With DFT-PBE, we obtain for monoclinic BaSb₂ in P2₁/m (uniaxial strain ∥ [010]: +1.5%) a unit-cell parameter a of 5.225 Å, a b-axis lattice constant of 4.527 Å, a unit-cell parameter c of 9.466 Å, a density ρ of 5.763 g/cm³, an average nearest-neighbor distance of 3.158 Å and a shortest Ba nearest-neighbour distance of 3.555 Å. With hybrid DFT (HSE06), we obtain for tetragonal HgCdSTe in P4̄m2 a calculated Eg^dir of 0.498 eV. With DFT (r2SCAN), we obtain for orthorhombic Sc₅InN₆ in Cmmm (ε_biax = -1% in the (100) plane) a unit-cell parameter a of 4.566 Å, a b-axis lattice constant of 13.49 Å, a unit-cell parameter c of 4.491 Å, a density ρ of 5.086 g/cm³, an average nearest-neighbor distance of 2.220 Å and a shortest In nearest-neighbour distance of 2.245 Å. With GW (G0W0 from PBE), we obtain for tetragonal Ga₂NP in P4̄m2 a calculated Eg^dir of 1.076 eV. Calculations on trigonal thallium pyrovanadate (Tl₄V₂O₇) in P3̄m1 (+2% strain along the [11̄00] axis, no transverse cell relaxation) with PW91 yield a directionally averaged hole effective mass (harmonic mean) of 0.732 m_e. Calculations on trigonal Re₂S₂SeTe in P3m1 with DFT (r2SCAN) yield a total magnetic moment per atom of 0.1 μB/atom. With DFT-PBE, we obtain for orthorhombic MnOTe in Imm2 (ε_biax = -1% in the (001) plane) a calculated Eg of 0.0 eV. With DFT-PBEsol, we obtain for Ru4Ge3Sn in R3 (+1.6% biaxial strain in the (0001) plane) a unit-cell parameter a of 6.985 Å, a unit-cell parameter c of 8.583 Å, a density ρ of 10.18 g/cm³, an average nearest-neighbor distance of 2.498 Å, a shortest Ge nearest-neighbour distance of 2.480 Å and a distance from Ge to its farthest first-shell neighbor of 3.091 Å. Calculations on cubic RuGe in Pm3̄m with PET-OMAD-S (machine-learned potential) (remark: without LO-TO splitting) yield a highest phonon wavenumber at q = 0 (without LO–TO splitting) of 169 cm^-1. With DFT (LDA), we obtain for bct silicon in I4/mmm a G_Hill of 45.60 GPa, an aggregate Young's modulus Y (VRH) of 116.7 GPa, an elastic constant C11 of 144.0 GPa, an elastic constant C12 of 62.58 GPa, an elastic constant C13 of 48.40 GPa and an elastic constant C33 of 192.4 GPa. In experiments on Si (Fd-3m), the shear modulus is 66.2 GPa and the Young's modulus is 162 GPa. With DFT-PBEsol, we obtain for tetragonal Ba₂ZrTiO₆ in P4/mmm (uniaxial strain ∥ [001]: +1.5%) (remark: doubtful) a directionally averaged hole effective mass (harmonic mean) of 1.118 m_e. With DFT (r2SCAN), we obtain for Sr2CaTi3O9 in P4/mmm an E_form of -3.4 eV per atom. With PET-MAD-S 1.6 (machine-learned potential), we obtain for a 2D slab of W₂MoS₅Se an E_form of -0.9 eV per atom. With MACE-MPA-0 (machine-learned potential), we obtain for Pt2CuAl in P4/mmm (+3.6% uniaxial strain along [001]) a lowest zone-centre optic mode frequency (negative when imaginary) of 91.19 cm^-1. With HSEsol, we obtain for alpha-quartz silicon dioxide in P3₂21 (under 16 GPa pressure) a calculated Eg of 8.5 eV. In the lab, SiO2 (quartz, P3121) at ambient pressure shows a band gap of 9.0 eV (approximate). With vdW-DF, we obtain for rhombohedral NaCu₃O₂ in R3̄m (under 5 GPa pressure) a calculated Eg^dir of 1.282 eV. Calculations on rhombohedral ordered In₁.₅Ga₀.₅O₃ in R3 (-2.4% biaxial strain in (0001), no Poisson relaxation) with hybrid DFT (HSE06) yield a calculated Eg of 3.5 eV. With DFT-PBEsol, we obtain for tetragonal La₂MnAl₈ in P4/mmm (remark: doubtful: it includes the strain energy of another functional's geometry) an E_form of -0.3 eV per atom. Calculations on trigonal CdPbPCl in P3m1 with rev-vdW-DF2 yield a density ρ of 6.325 g/cm³, an average nearest-neighbor distance of 2.814 Å, a unit-cell parameter a of 3.419 Å, a unit-cell parameter c of 20.03 Å and a mean distance between the lead site and the 3 closest atoms of 2.840 Å. Calculations on rhombohedral KYS₂ in R3̄m (+3% strain along the [11̄00] axis, no transverse cell relaxation) with DFT-PBEsol yield a calculated Eg of 2.3 eV. As measured, KYS2 (R-3m) has an optical gap of 4.01 eV (at room temperature, from photoluminescence excitation spectra, on an Eu-doped single crystal). With DFT (r2SCAN), we obtain for tetragonal Ba₂TiSnO₆ in P4/mmm (+2.4% strain along the [001] axis, no transverse cell relaxation) (remark: doubtful) an average electron effective mass of 0.73 m_e. Calculations on 10H-silicon carbide in P3m1 with HSE06@PBE yield a calculated Eg^dir of 4.181 eV. Experimentally, SiC (cubic, F-43m) has a smallest direct gap of 6.0 eV (300 K). With GFN1-xTB (tight binding), we obtain for Ti4AlN3 in P63/mmc a cell volume per atom of 10 Å³ per atom. In experiments on Ti4AlN3 (P63/mmc), the volume is 11.33 Å³/atom (diffraction). Calculations on monoclinic Bi₂ScIn₃N₆ in C2 (lattice fixed to that of Y₂ScIn₃N₆) with hybrid DFT (HSE06) yield a calculated Eg of 1.0 eV.